DFT results

HSE06 predicts that W3MoSe8 (P-6m2, no. 187) ((0001) biaxial strain, ε = -1.2%) has a calculated minimum direct band gap of 1.786 eV. HSE06 predicts that Cs2PbCl6 (P-3m1) has a calculated minimum direct band gap of 2.764 eV. HSE06 gives Li2SiSe3 (Cc, no. 9) (constrained to the Li2SiS3 lattice) a calculated minimum direct band gap of 3.266 eV. PBEsol predicts that anatase-type TaNO ((001) biaxial strain, ε = -4.5%) has a calculated minimum direct band gap of 2.193 eV. In experiments on unstrained TaNO (C2/m), the smallest direct gap is 2.59 eV (powder, optical). HSE06+D3(BJ) predicts that CdHg3O4 (Pm, no. 6) ((010) biaxial strain, ε = -2%) has a calculated minimum direct band gap of 2.260 eV, an E_strained − E_unstrained of 7.119 meV per atom and an average of the two in-plane principal stresses (tension taken as positive) of -3.995 GPa. HSE06 gives rutile TiO2 (P42/mnm) (+5.4% shear strain between [110] and [001]) a calculated minimum direct band gap of 3.361 eV. As measured, unstrained TiO2 (rutile, P42/mnm) has a smallest direct gap of 3.2 eV. HISS gives Hf2HgI2Br2 (C2/m, no. 12) (constrained to the Ti2HgI2Br2 lattice) a calculated minimum direct band gap of 1.391 eV. r2SCAN predicts that double perovskite NaLa2TaO6 (applied [010]–[100] shear of +1.5%) has a calculated minimum direct band gap of 4.639 eV. r²SCAN0 predicts that Ga5P4Sb (I-4m2) has a calculated minimum direct band gap of 2.306 eV. PBE0-1/3 predicts that CdZnSeTe (I2_12_12_1, no. 24) (at 8 GPa) has a calculated minimum direct band gap of 3.065 eV. HSE06 predicts that gamma-WO3 (-1% [100] uniaxial strain) has a calculated minimum direct band gap of 2.790 eV. As measured, unstrained WO3 (P21/c) has a smallest direct gap of 3.5 eV (direct optical gap, photoelectrochemical). r2SCAN predicts that RbPbIrH6 (P3m1, no. 156) (constrained to the KPbIrH6 lattice) has a calculated minimum direct band gap of 2.645 eV. HSE06 predicts that Mg3CdHg2Te6 (C2/m, no. 12) has a calculated minimum direct band gap of 1.759 eV. LDA gives InAl3P4 (Pm, no. 6) a calculated minimum direct band gap of 1.615 eV. HSE06 predicts that CdSnO3 (P2_1/m, no. 11) (-1.5% [010] uniaxial strain) has a calculated minimum direct band gap of 2.438 eV. In experiments on unstrained CdSnO3 (Pnma), the band gap is 3.0 eV (powder). HSE06 predicts that YLuInF7 (Amm2, no. 38) (constrained to the LuScInF7 lattice) has a calculated minimum direct band gap of 5.333 eV.